Computed values

Formula  Space group  System  Theory  Remark  Result  measured
BaHgF4  P4/mmm  -  PBEsol  -  refractive index at a wavelength of 193 nm 1.491; long-wavelength index of refraction (isotropic average) 1.736; Δn (ne − no) -0.030  -
tetragonal Ga4As2BiP  No. 82  -  r2SCAN  -  mean atomic volume 24 Å³ per atom  -
trigonal Mo2STe3  No. 164  -3% biaxial strain in the (0001) plane, other dimensions held  r2SCAN+rVV10  -  average nearest-neighbor distance ⟨dNN⟩ 2.602 Å; smallest first-neighbour distance of sulfur 2.424 Å; maximum first-shell S–neighbour separation r_max 2.424 Å  -
orthorhombic BiCuO4  No. 65  -0.5% biaxial strain in the (001) plane  PET-OMat-S (machine-learned potential)  -  lowest Γ-point phonon frequency excluding acoustic modes (imaginary reported as negative) 55.43 cm^-1  -
RbNaCdO2  C2/m  -  r2SCAN  -  theoretical lowest direct band-gap energy E_dir 1.658 eV  -
AlSe  Fm-3m  -  r2SCAN+D3(BJ)  -  mean atomic volume 20 Å³ per atom  -
tetragonal Ti2Ag  No. 139  +2% uniaxial strain along [100]  LDA  -  mean atomic volume 16 Å³ per atom  -
Mn2SnSe4  Cmmm  on the lattice of Mn2SnS4  PBEsol+DMFT  -  largest paramagnetic-state d-shell local moment at long times 4.684 μB; largest unscreened (instantaneous) d-shell local moment 4.719 μB  -
trigonal ZnIn2GeO6  No. 164  on the lattice of ZnGa2GeO6  r2SCAN0  -  theoretical lowest direct band-gap energy E_dir 2.404 eV  -
Co3PtNi2  P3m1  -  HSE06  doubtful: the cell isn't fully relaxed  electronic density of states near the Fermi level (within about 0.2 eV) 0.491 states/eV per atom; spin polarization around the Fermi energy -48.42 %; largest local magnetic moment (spin contribution) 2.230 μB  -
trigonal Pt3Au2Cu  No. 164  -1.5% uniaxial strain along [1-100]  SevenNet-l3i5 (machine-learned potential)  -  mean atomic volume 16 Å³ per atom  -
BSi2As  I-42d  -  HSE06  -  theoretical lowest direct band-gap energy E_dir 0.630 eV; hole effective mass (harmonic mean over directions) 0.254 m0  -
Ba2SrTl2AsP3  Cm  -  PBEsol  -  mean atomic volume 28 Å³ per atom  -
orthorhombic Sr3SeTe2  No. 71  -  r2SCAN+D3(BJ)  -  average ε∞ 5.137; long-wavelength index of refraction (isotropic average) 2.266  -
rhombohedral In3AlP2As2  No. 160  -  r2SCAN  -  mean atomic volume 26 Å³ per atom  -
Li2O  Fm-3m  -  LDA  -  mean atomic volume 8 Å³ per atom  volume 8.26 Å³/atom (diffraction)
MgAg2SnTe4  I-4  +1.2% uniaxial strain along [100]  HSE06  without LO-TO splitting  maximum zone-center phonon frequency (no LO-TO splitting) 246 cm^-1  -
orthorhombic ScAu4In  No. 65  on the lattice of YAu4In  r2SCAN  -  electron-phonon coupling strength λ 0.459; electron mean free path (EMFP) at room temperature 6.896 nm  -
rhombohedral KNa2BiBr6  No. 146  +0.8% biaxial strain in the (0001) plane  MACE-MPA-0 (machine-learned potential)  -  energy difference ΔE with respect to the unstrained lattice 0.318 meV atom⁻¹; mean in-plane stress (negative in compression) 0.180 GPa  -
trigonal CaAlSnH  No. 156  -  HSE06  -  electron band mass 0.21 m0  -
monoclinic Nb6C2ON3  No. 8  -  LDA  -  electronic density of states near the Fermi level (within about 0.4 eV) 0.160 states/eV per atom  -
ZrGe2CuN  P4/mmm  -  mBEEF  -  mean atomic volume 15 Å³ per atom  -
trigonal HfRuI6  No. 162  -  LDA  -  bulk modulus 17 GPa  -
ScAl2N3  P3m1  -  HSE12  -  theoretical VBM–CBM gap 4.5 eV  -
cubic Ru4Al3Sn  No. 229  -  r2SCAN  -  bulk modulus 220 GPa  -
monoclinic WMoN  No. 10  -  r2SCAN  -  formation enthalpy -0.2 eV atom⁻¹  -
monoclinic GaAlInB2N5  No. 8  -1.6% biaxial strain in the (001) plane  PBEsol  without LO-TO splitting  maximum zone-center phonon frequency (no LO-TO splitting) 1017 cm^-1  -
tetragonal Hg2AuCu  No. 123  -  MS0  -  electronic density of states near the Fermi level (within about 0.4 eV) 0.275 states/eV per atom  -
Ba3Ti2Se6  I4/mmm  -  PBEsol  -  bulk modulus 48 GPa  -
LiGaSTe  Cc  -  MACE-MPA-0+D3(BJ) (machine-learned potential)  -  formation enthalpy -0.8 eV atom⁻¹  -
cubic lead hexafluorozirconate  No. 225  -  PET-MAD-S 1.6 (machine-learned potential)  -  lowest Γ-point phonon frequency excluding acoustic modes (imaginary reported as negative) 16.62 cm^-1  -
rhombohedral H4SnNCl3  No. 146  -  MACE-MPA-0 (machine-learned potential)  -  lowest Γ-point phonon frequency excluding acoustic modes (imaginary reported as negative) 56.14 cm^-1  -